Computed values

Task: estimate the HISS+SOC result for a (100) surface slab of lead tin sulfide (Pb2SnS3) (~8 Å slab cut parallel to {110} of the cubic parent structure, with Hg occupying the outermost Pb sites).
Answer: calculated energy gap 1.03 eV

Q: What does r²SCAN give for In substituting for Ga in Hf2GaC in P63/mmc (1 in 8)?
A: The substitution energy E_sub is 0.28 eV.

Q: What does r²SCAN give for La2AuZn4Al3 in P-4m2?
A: The electronic density of states near the Fermi level (within about 0.4 eV) is 0.439 states/eV per atom.

Q: What does WC give for Bi_{Sc} in CrB-type scandium monosilicide in No. 63 (12.5% Bi doping)?
A: The electronic density of states near the Fermi level (within about 0.4 eV) is 0.524 states/eV per atom.

Task: estimate the HSE06 result for V_{In}^{0} (site 2 of 3) in ordered In0.75Ga0.25As in No. 156 (32-atom supercell).
Answer: calculated largest E_g near the Fermi energy 0.263 eV and calculated energy separation between the highest filled and lowest empty states 0.000 eV
Experiment gives undoped In0.75Ga0.25As (alloy, F-43m) a band gap of 0.57 eV (13 K, photoluminescence).

Task: estimate the PBEsol result for V_{Mo}^{0} in Ti-Nb-Mo compound TiNbMo2 in No. 225 (32-atom supercell).
Answer: electronic density of states near the Fermi level (within about 0.4 eV) 1.137 states/eV per atom

Q: What does r²SCAN give for Cu_{Au} in Nb-Au compound NbAu2 in No. 63 (substitution level 1/24)?
A: The electronic density of states near the Fermi level (within about 0.4 eV) is 0.546 states/eV per atom.

Q: What does r²SCAN give for MgLaAu4Zn2 in R-3m?
A: The electronic density of states near the Fermi level (within about 0.2 eV) is 0.404 states/eV per atom.

Q: What does r²SCAN give for V_{Cu}^{0} in Cu-In compound Cu2In3 in No. 164 (30-atom supercell)?
A: The average outward displacement of the defect's nearest neighbors is -0.050 Å and the maximum host-atom displacement is 0.148 Å.

Q: What does PET-OMat-S (machine-learned potential) give for iron gold nitride (Fe3AuN) in No. 221?
A: The mean atomic volume is 11.8 Å³/atom.

Q: What does MACE-MPA-0+D3(BJ) (machine-learned potential) give for V_{H}^{0} in HSbS2 in No. 2 (32-atom cell, μ_i = μ_i(pure element))?
A: The E_form is 0.67 eV.

Task: estimate the PBEsol result for a neutral Zr vacancy in ZrTa2 in Fd-3m (24-atom cell).
Answer: electronic density of states near the Fermi level (within about 0.4 eV) 1.374 states/eV per atom

Task: estimate the r2SCAN+D3(BJ) result for hafnium niobium vanadium carbide (HfNbV2C4) in No. 160.
Answer: formation energy from the elements -0.69 eV atom⁻¹

Task: estimate the LDA+U result for yttrium nickel fluoride (YNiF5) in No. 15 (remark: not the ground state; doubtful).
Answer: conduction-band effective mass 3.71 m_0

Q: What does r2SCAN+D3(BJ) give for vanadium palladium telluride (VPdTe4) in No. 8?
A: The electronic density of states near the Fermi level (within about 0.2 eV) is 0.409 states/eV per atom, the spin polarization near the Fermi level is 8.89 % and the highest spin moment of any atom is 1.461 Bohr magnetons.

Q: What does DD-PBE0 give for francium potassium chloride (Fr2KCl3) in No. 164?
A: The calculated energy gap is 7.49 eV.